Simulation summary

Q: What does r²SCAN+rVV10 give for NaAgZrCl6 (space group P-31c)?
A: The electron mass (in the ab plane) is 3.7 m_e.

Q: What does r²SCAN+rVV10 give for AgInSnSe3 (space group Cmcm)?
A: The field gradient Vzz (Sn) is 14.4 ×10²¹ V/m² and the field gradient's asymmetry (Sn) is 0.95.

Task: estimate the DFT-r2SCAN result for Ba2Au15Sn2 (space group R-3m).
Answer: interband ε2 (3 eV) 9.7 and interband ε2 (5 eV) 5.5

Task: estimate the DFT-r2SCAN result for CrTiVS4 (space group Cm) (remark: With all its spins parallel, the crystal lies 33 meV per spin above this order in r2SCAN, which is far less than in the model. So its spins don't follow the model, and none of these values can be relied on).
Answer: mean spins with what they induce (Cr) 2.77 μB, mean spins with what they induce (Ti) 0.64 μB and mean spins with what they induce (V) 2.48 μB

In experiments on PbLu2S4 (phase not stated), the density is 6.964 g/cm³ (orthorhombic, X-ray density).
Task: estimate the DFT-r2SCAN result for PbLu2S4 (space group Pnma).
Answer: energy above hull 0.0 meV/atom, cohesive energy 5.19 eV/atom, density 6.91 g/cm³ and formation energy with spin-orbit coupling -1.818 eV/atom

Task: estimate the DFT-r2SCAN result for Sc5Au2In4 (space group Pbam).
Answer: states at the Fermi level per eV per atom of its element (Sc 3d) 0.84, states at the Fermi level per eV per atom of its element (Au 5d) 0.076, states at the Fermi level per eV per atom of its element (In 5s) 0.025 and states at the Fermi level per eV per atom of its element (In 5p) 0.23

Task: estimate the DFT-r2SCAN result for Y2Rh4GaSi3 (space group P-4m2).
Answer: mean Bader basin volume (Y) 14.7 Å³, mean Bader basin volume (Rh) 20.7 Å³, mean Bader basin volume (Ga) 13.7 Å³ and mean Bader basin volume (Si) 13.6 Å³

Task: estimate the r²SCAN+U result for Cr3Nb6O11 (space group P-3m1).
Answer: electrons per atom (filled shells, Cr 3d) 4.3, band centre from the Fermi level (filled shells, Cr 3d) -3.18 eV, electrons per atom (filled shells, Nb 4d) 3.4, band centre from the Fermi level (filled shells, Nb 4d) -3.68 eV, electrons per atom (filled shells, O 2p) 5.0 and band centre from the Fermi level (filled shells, O 2p) -6.24 eV

Q: What does DFT-r2SCAN give for ZrPdZn (space group P-62m)?
A: The states at the Fermi level per eV per atom of its element (Zr 4d) is 1.06, the states at the Fermi level per eV per atom of its element (Pd 4d) is 0.15 and the states at the Fermi level per eV per atom of its element (Zn 3d) is 0.010.

Task: estimate the r²SCAN+rVV10 result for Cs2MgZnAs2 (space group Ibam).
Answer: electrons per atom (filled shells, Cs 5p) 5.9, band centre from the valence band top (filled shells, Cs 5p) -9.64 eV, electrons per atom (filled shells, Zn 3d) 10, band centre from the valence band top (filled shells, Zn 3d) -6.67 eV, electrons per atom (filled shells, As 4s) 1.8 and band centre from the valence band top (filled shells, As 4s) -9.98 eV

Q: What does DFT-r2SCAN give for SrMg2ZnSn (space group I4mm)?
A: The unscreened plasma energy of free electrons is 4.27 eV, the lowest plasmon is 11.46 eV, the plasmonic quality −ε1/ε2 at 633 nm is 0.30, the sunlight absorbed by an opaque piece is 45 %, the daylight through a 10 nm film is 26 % and the width of hyperbolic range is 0.00 eV.

Q: What does r²SCAN+rVV10 give for BaCaF (space group P4/nmm)?
A: The electrons outside the atoms per formula unit is 0.07.

Task: estimate the r²SCAN+rVV10 result for BaSn2Sb2 (space group R-3m).
Answer: shear modulus 26.9 GPa, Young's modulus 65.5 GPa, Poisson ratio 0.22, density 6.05 g/cm³, hydrostatic bulk modulus 38.2 GPa and universal anisotropy index 1.6

Q: What does r²SCAN+U give for Na3Fe(BO3)(PO4) (space group P21/m)?
A: The magnetic moment is 0.00 μB/atom.

Q: What does DFT-r2SCAN give for Ba2Pd6SiSb (space group R-3m) (remark: metallic, and in good metals electrons carry most of the heat)?
A: The bulk over shear modulus is 5.94, the longitudinal sound speed is 3.66 km/s, the transverse sound speed is 1.36 km/s, the mean sound speed is 1.54 km/s, the Debye temperature is 162 K and the minimum lattice thermal conductivity is 0.44 W/(m K).

Task: estimate the r²SCAN+U result for YBi2FeO6 (space group R3).
Answer: sizes of spin moments (with spin-orbit coupling, Fe) 3.98 μB

Task: estimate the r²SCAN+U result for K3SrNi2F9 (space group P-3m1).
Answer: electron density of states mass 20 m_e, effective density of conduction states at 300 K 2.2e+21 per cm³, distance to the next conduction band of its spin 0.06 eV, hole density of states mass 45 m_e, effective density of valence states at 300 K 7.5e+21 per cm³ and distance to the next valence band of its spin 0.00 eV

Q: What does DFT-r2SCAN give for Nb3Pt4Ga2 (space group C2/m)?
A: The mean Bader basin volume (Nb) is 13.3 Å³, the mean Bader basin volume (Pt) is 19.3 Å³ and the mean Bader basin volume (Ga) is 12.0 Å³.

Q: What does DFT-r2SCAN give for Cu2InF6 (space group Pnnm)?
A: The electron mass (along c) is 2.5 m_e and the electron mass (along a) is 50 m_e.

Experiment gives SrTaO2N (I4/mcm) a band gap of 2.1 eV. Experiment gives SrTaO2N (alloy, I4/mcm) a band gap of 2.2 eV.
Task: estimate the DFT-HSE06 result for strontium tantalum oxynitride (space group Pmn21).
Answer: calculated least direct gap 2.16 eV, calculated band gap with spin-orbit coupling 2.10 eV and calculated least direct gap with spin-orbit coupling 2.10 eV

Task: estimate the r²SCAN+rVV10 result for Cs3Pb2Br9 (space group P-3m1).
Answer: mean Bader charge (Cs) 0.87 e, mean Bader charge (Pb) 1.26 e and mean Bader charge (Br) -0.57 e

Task: estimate the DFT-r2SCAN result for Sr3In4 (space group Immm).
Answer: volume 33.5 Å³/atom

Q: What does r²SCAN+U give for FeInF6 (space group P-31c)?
A: The magnetic moment is 0.00 μB/atom.

Task: estimate the DFT-r2SCAN result for Ag4Zn3Ga (space group P4/mmm).
Answer: formation energy 0.00 eV/atom